{"compound": "Sr2SH2", "space_group": "P-3m1, #164", "method": "rSCAN", "theoretical lowest direct bandgap [eV]": 3.407}
{"compound": "Fr2Mn2BrCl5", "space_group": "Amm2", "method": "r2SCAN meta-GGA", "remark": "not the ground state", "electron band mass [mₑ]": 1.68}
{"compound": "NaMgVO4", "space_group": "Cmcm, #63", "method": "DFT (PBEsol)", "remark": "without LO-TO splitting", "maximum zone-center phonon frequency (no LO-TO splitting) [cm-1]": 933}
{"compound": "Cs2KRhH6", "space_group": "Fm-3m, #225", "method": "DFT-LDA", "remark": "without LO-TO splitting", "maximum zone-center phonon frequency (no LO-TO splitting) [cm-1]": 1891}
{"compound": "ZrWCoSi2", "space_group": "I-4m2", "system": "-1.5% biaxial strain in the (110) plane", "method": "HSE06 hybrid DFT", "theoretical electronic band gap [eV]": 0.00}
{"compound": "BaSr3Cd4In4", "space_group": "Pm", "method": "HSE06 hybrid DFT", "volume [Å³ per atom]": 30.6}
{"compound": "Y2O2Te", "space_group": "I4/mmm", "system": "-0.8% uniaxial strain along [100]", "method": "DFT-LDA", "strain energy per atom [meV per atom]": 0.724, "uniaxial normal stress (compression negative) [GPa]": -1.509}
{"compound": "rhombohedral boron nitride", "method": "r2SCAN+rVV10", "volume [Å³ per atom]": 8.7, "experiment": "BN (F-43m): volume = 5.91 Å³/atom (diffraction)"}
{"compound": "TiCoNiZn", "space_group": "F222, #22", "method": "DFT (PBEsol)", "maximum phonon frequency at Γ (simulation cell) [cm-1]": 311.9}
{"compound": "K2SrLa3Ca6", "space_group": "I4mm, #107", "method": "HISS", "volume [Å³ per atom]": 49.2}
{"compound": "LuPt2Al3", "space_group": "P6/mmm, #191", "method": "SOGGA", "volume [Å³ per atom]": 16.7}
{"compound": "Ti5Ge", "space_group": "Cmmm, #65", "method": "r2SCAN meta-GGA", "resistivity ρ at 300 K [μΩ-cm]": 71.3}